First-principles data

We ran r²SCAN on monoclinic BaCuBe2F8 (space group C2/m, no. 12) and found that its calculated least direct gap is 1.40 eV. When orthorhombic CaAg2SnSe4 (space group I222, no. 23) is calculated with r2SCAN+rVV10, the calculated least direct gap is 0.68 eV and the calculated band gap with spin-orbit coupling is 0.31 eV. When Ca2OSe (space group P4/nmm) is calculated with r²SCAN, the calculated least direct gap is 2.92 eV. When Ac2(CN2)Se2 (space group C2/m) is calculated with HSE06, the calculated least direct gap is 3.88 eV, the calculated band gap with spin-orbit coupling is 3.68 eV and the calculated least direct gap with spin-orbit coupling is 3.83 eV. We ran HSE06 on MnTiO3 (space group R-3c) and found that its calculated least direct gap is 3.22 eV. When monoclinic potassium hypophosphite (space group C2/c, no. 15) is calculated with HSE06, the calculated least direct gap is 6.73 eV and the calculated band gap with spin-orbit coupling is 6.73 eV. When monoclinic AgMnO2 (space group C2/m, no. 12) is calculated with r2SCAN+U, the calculated least direct gap is 1.36 eV. When triclinic BiCuW2O8 (space group P-1, no. 2) is calculated with HSE06, the calculated least direct gap is 2.44 eV, the calculated band gap with spin-orbit coupling is 1.81 eV and the calculated least direct gap with spin-orbit coupling is 1.81 eV. Experiment gives it a smallest direct gap of 1.95 eV (triclinic, powder, UV-vis absorption) and a smallest direct gap of 1.97 eV (triclinic, powder, steady-state photoluminescence). When triclinic Ba4Pd3O9 (space group P1, no. 1) is calculated with HSE06, the calculated least direct gap is 3.12 eV and the calculated band gap with spin-orbit coupling is 2.99 eV. When orthorhombic (NH4)4(CO3)(HCO3)2·H2O (space group Fmm2, no. 42) is calculated with HSE06, the calculated least direct gap is 6.71 eV and the calculated band gap with spin-orbit coupling is 6.71 eV. When monoclinic Ac2MgTiS6 (space group C2/m, no. 12) is calculated with HSE06, the calculated least direct gap is 1.84 eV, the calculated band gap with spin-orbit coupling is 1.79 eV and the calculated least direct gap with spin-orbit coupling is 1.82 eV. We ran HSE06 on C6H17BClN (space group P21) and found that its calculated least direct gap is 7.23 eV and its calculated band gap with spin-orbit coupling is 7.22 eV.